{"compound": "CaSrP4", "space_group": "C2", "system": "at 1 GPa", "method": "r²SCAN", "lattice parameter a [Å]": 6.702, "b [Å]": 5.473, "cell parameter along the c axis [Å]": 7.488, "crystal density [g/cm^3]": 3.173, "average nearest-neighbor distance [Å]": 2.438, "distance from calcium to the closest atom in its first coordination shell [Å]": 2.850}
{"compound": "C4H6N4O3Se2", "space_group": "P-1", "system": "at 3 GPa", "method": "HSE06+D3", "lattice parameter a [Å]": 5.223, "b [Å]": 8.581, "cell parameter along the c axis [Å]": 9.046, "crystal density [g/cm^3]": 2.772, "average nearest-neighbor distance [Å]": 1.256, "distance from oxygen to the closest atom in its first coordination shell [Å]": 1.236}
{"compound": "C2H5O3Re", "space_group": "P21/c", "method": "HSE06+D3", "lattice parameter a [Å]": 6.444, "b [Å]": 5.221, "cell parameter along the c axis [Å]": 15.54, "crystal density [g/cm^3]": 3.525, "average nearest-neighbor distance [Å]": 1.315, "lattice parameter β (conventional cell) [°]": 108.4, "observed": "a = 6.421 Å (single crystal, 150 K, single-crystal X-ray diffraction, on the paper's own axes)"}
{"compound": "W5MoN6", "space_group": "P3m1", "system": "+2% biaxial strain in the (0001) plane", "method": "r²SCAN", "lattice parameter a [Å]": 2.964, "cell parameter along the c axis [Å]": 18.90, "crystal density [g/cm^3]": 12.69, "average nearest-neighbor distance [Å]": 1.979, "distance from nitrogen to the closest atom in its first coordination shell [Å]": 1.961, "distance from N to its farthest first-shell neighbor [Å]": 2.082}
{"compound": "CoFeSi", "space_group": "P3m1", "system": "-1% (11-20) biaxial strain", "method": "PBEsol", "lattice parameter a [Å]": 3.879, "cell parameter along the c axis [Å]": 4.765, "crystal density [g/cm^3]": 7.574, "average nearest-neighbor distance [Å]": 2.343, "distance from cobalt to the closest atom in its first coordination shell [Å]": 2.322, "distance from Co to its farthest first-shell neighbor [Å]": 2.844}
{"compound": "MnSi", "space_group": "Pm-3m", "method": "r²SCAN", "lattice parameter a [Å]": 2.766, "crystal density [g/cm^3]": 6.514, "average nearest-neighbor distance [Å]": 2.395, "observed": "MnSi (P213): density 5.826 g/cm³ (X-ray)"}
{"compound": "Ni2Co4WMo", "space_group": "Cmmm", "system": "-2.4% (010) biaxial strain", "method": "r²SCAN", "lattice parameter a [Å]": 4.980, "b [Å]": 7.179, "cell parameter along the c axis [Å]": 4.981, "crystal density [g/cm^3]": 11.80, "average nearest-neighbor distance [Å]": 2.489, "distance from molybdenum to the closest atom in its first coordination shell [Å]": 2.490}
{"compound": "HfBe2", "space_group": "P6/mmm", "method": "r²SCAN", "lattice parameter a [Å]": 3.778, "cell parameter along the c axis [Å]": 3.163, "crystal density [g/cm^3]": 8.345, "average nearest-neighbor distance [Å]": 2.352, "distance from beryllium to the closest atom in its first coordination shell [Å]": 2.181, "distance from Be to its farthest first-shell neighbor [Å]": 2.181, "observed": "a = 3.783, c = 3.163 Å (AlB2 type, X-ray diffraction), density 8.322 g/cm³ (X-ray density)"}
{"compound": "CSe2", "space_group": "Pnma", "system": "at 8 GPa", "method": "HSE06+D3", "lattice parameter a [Å]": 8.052, "b [Å]": 5.761, "cell parameter along the c axis [Å]": 5.221, "crystal density [g/cm^3]": 4.661, "average nearest-neighbor distance [Å]": 1.682, "distance from carbon to the closest atom in its first coordination shell [Å]": 1.681}
{"compound": "Ca3BaGe4O12", "space_group": "Pm", "system": "-2.4% (100) biaxial strain", "method": "PBEsol", "lattice parameter a [Å]": 5.442, "b [Å]": 7.369, "cell parameter along the c axis [Å]": 5.234, "crystal density [g/cm^3]": 5.856, "average nearest-neighbor distance [Å]": 1.988, "distance from calcium to the closest atom in its first coordination shell [Å]": 2.339}
{"compound": "Li5NaO6", "space_group": "R32", "method": "r²SCAN", "lattice parameter a [Å]": 5.619, "cell parameter along the c axis [Å]": 11.90, "crystal density [g/cm^3]": 2.354, "average nearest-neighbor distance [Å]": 1.783}
{"compound": "In3CdBi", "space_group": "P21/m", "method": "PBEsol", "lattice parameter a [Å]": 4.688, "b [Å]": 4.995, "cell parameter along the c axis [Å]": 11.34, "crystal density [g/cm^3]": 8.495, "average nearest-neighbor distance [Å]": 3.173, "lattice parameter β (conventional cell) [°]": 101.4}
{"compound": "TaLa3S7", "space_group": "Cmcm", "method": "HSE06", "lattice parameter a [Å]": 13.43, "b [Å]": 8.633, "cell parameter along the c axis [Å]": 9.164, "crystal density [g/cm^3]": 5.139, "average nearest-neighbor distance [Å]": 2.594, "distance from sulfur to the closest atom in its first coordination shell [Å]": 2.422}
{"compound": "HgPb4Te5", "space_group": "I4/mmm", "system": "-2% (001) biaxial strain", "method": "r²SCAN", "lattice parameter a [Å]": 4.492, "cell parameter along the c axis [Å]": 32.49, "crystal density [g/cm^3]": 8.446, "average nearest-neighbor distance [Å]": 3.176, "distance from lead to the closest atom in its first coordination shell [Å]": 3.176, "distance from Pb to its farthest first-shell neighbor [Å]": 3.310}
{"compound": "beta-TaLi3O4", "space_group": "C2/c", "system": "uniaxial [001] strain of +2%", "method": "HSE06", "lattice parameter a [Å]": 8.465, "b [Å]": 8.420, "cell parameter along the c axis [Å]": 9.460, "crystal density [g/cm^3]": 5.875, "average nearest-neighbor distance [Å]": 1.978, "distance from oxygen to the closest atom in its first coordination shell [Å]": 1.880, "observed": "TaLi3O4 (C2/c): a = 8.508, b = 8.516, c = 9.338 Å (diffraction, on the paper's own axes)"}
{"compound": "GaAlIn2Sc8", "space_group": "Imm2", "system": "+1.5% (100) biaxial strain", "method": "r²SCAN", "lattice parameter a [Å]": 4.891, "b [Å]": 12.64, "cell parameter along the c axis [Å]": 8.688, "crystal density [g/cm^3]": 4.243, "average nearest-neighbor distance [Å]": 2.927, "distance from aluminum to the closest atom in its first coordination shell [Å]": 2.890}